Computed values

[HSE06@PBE] Mg1 Te1 (space group P63/mmc, No. 194), pressurized to 2 GPa: calculated smallest valence-to-conduction band gap at the same k-point = 1.331 eV; vs measured: Mg1 Te1 (F-43m) at ambient pressure: band gap = 3.5 eV (quoted in the Experimental column of Table 1)
[PBE] Co1 Ru1 Si2 (space group Pmm2, No. 25), using the CoNiSi2 cell parameters: avg. NN distance r_NN = 2.285 Å, average distance from the Ru site to its 6 nearest neighbors = 2.391 Å